Computed values

Calculations on Hf3 S4 Se4 V1 (P$\bar{3}$m1) with PBE+D3(BJ) yield a net magnetic moment of 0.09 μB/atom.
With rev-vdW-DF2, we obtain for ruthenium tetraoxide (C2/c) a mean electron effective mass of 2.44 m_e.
Calculations on Ni1 Ru1 Si4 (R$\bar{3}$m) with DFT-r2SCAN yield a density of states within about 0.2 eV of the Fermi level of 0.322 states/eV per atom.
With HSE06@PBE, we obtain for Se3 Te1 W2 (P$\bar{3}$m1) a calculated band gap of 0.90 eV.
Calculations on a sheet of tantalum disulphide with DFT-PBE yield a work function of 5.92 eV.
With DFT-PBEsol, we obtain for TiAg (P-6m2) (at 7.5 GPa) a lattice constant a of 2.751 Å, a lattice constant c of 4.734 Å, a density of 8.334 g/cm³, a mean distance to the nearest neighbour of 2.751 Å and a mean distance from the Ag site to its 12 nearest neighbours of 2.801 Å.
Calculations on Mo1 S1 Se1 (P3m1) with PBE+D3(BJ) yield a hole mass (harmonic mean over directions) of 0.827 m_e.
With revPBE, we obtain for Cs2 Nb1 S6 Ta1 (Fm$\bar{3}$m) (remark: doubtful: it includes the strain energy of another functional's geometry) a formation energy of -0.87 eV/atom.
Calculations on Al1 Ga5 N6 (Cm) with SevenNet-l3i5 (machine-learned potential) yield a volume of 11.6 Å³/atom.
Calculations on C7 Sn1 (P$\bar{4}$3m) with MACE-MPA-0 (machine-learned potential) yield a bulk modulus of 215 GPa.
Calculations on Au1 In3 (C2/m) ((001) plane strained biaxially by -1.5%) with DFT-PBEsol yield a longest distance from In to its first shell of neighbours of 3.521 Å and a strain normal to the (001) plane of 1.469 %.
With DFT-PBE, we obtain for YSc4N5 (C2/m) a volume of 12.2 Å³/atom.
Calculations on Co1 Fe1 P1 (Pnma) with DFT-PBEsol yield a density of states within about 0.4 eV of the Fermi level of 0.680 states/eV per atom, a spin polarisation near the Fermi level of -50.51 % and a largest spin moment on one atom of 1.648 μB.
With DFT-PBE, we obtain for Hf1 S8 Ti1 Zr2 (I$\bar{4}$2m) a density of 4.488 g/cm³, a mean distance to the nearest neighbour of 2.449 Å, a lattice constant a of 6.190 Å, a lattice constant c of 12.85 Å and a mean distance from the S site to its first shell of neighbours of 2.508 Å.
With DFT-PBE, we obtain for MgZnCl4 (Cmmm) (remark: without LO-TO splitting) a highest zone-center phonon frequency of 318 cm-1.
With PET-MAD-S 1.6 (machine-learned potential), we obtain for cubic perovskite barium zirconium oxide ((111) plane strained biaxially by -1%) a volume of 14.7 Å³/atom. Experiment gives unstrained BaZrO3 (Pm-3m) a volume of 14.73 Å³/atom (diffraction).
Calculations on Li3 Nb1 Ni4 O8 (C2/m) (AFM, alternating (010) planes) with DFT-PBE yield a density of 5.279 g/cm³ and a mean distance to the nearest neighbour of 2.041 Å.
Calculations on Cu4 K1 Se3 (P4/mmm) with r2SCAN+rVV10 yield a density of states within about 0.2 eV of the Fermi level of 0.383 states/eV per atom.
Calculations on Sr2PbO4 (Pbam) (-0.75% uniaxial strain along [100]) with PET-OMat-S (machine-learned potential) yield an energy relative to the unstrained cell of 0.364 meV/atom and a uniaxial stress, positive in tension of -0.985 GPa.
Calculations on FeB-type titanium monosilicide (Pnma) (+2% [010] uniaxial strain, lateral dimensions fixed) with DFT (LDA) yield a density of states within about 0.2 eV of the Fermi level of 0.287 states/eV per atom, an energy relative to the unstrained cell of 4.328 meV/atom and a uniaxial stress, positive in tension of 5.706 GPa.
Calculations on RbLaS2 (R-3m) (+2% biaxial strain in the (0001) plane) with PET-OMat-S (machine-learned potential) yield an energy relative to the unstrained cell of 6.164 meV/atom and a mean in-plane stress, positive in tension of 1.560 GPa.
Calculations on Be1 C1 Ge1 Te1 (I2$_{1}$2$_{1}$2$_{1}$) (-1.6% [100] uniaxial strain) with DFT-r2SCAN yield a calculated band gap of 0.00 eV.
With SCAN, we obtain for alpha-quartz SiO2 (P3221) a volume of 12.5 Å³/atom. Experiment gives SiO2 (P3221) a volume of 12.62 Å³/atom (diffraction).
With DFT-PBEsol, we obtain for S4 Ti1 Zr1 (I$\bar{4}$m2) ((110) plane strained biaxially by +2%) (remark: doubtful) a density of states within about 0.2 eV of the Fermi level of 0.093 states/eV per atom.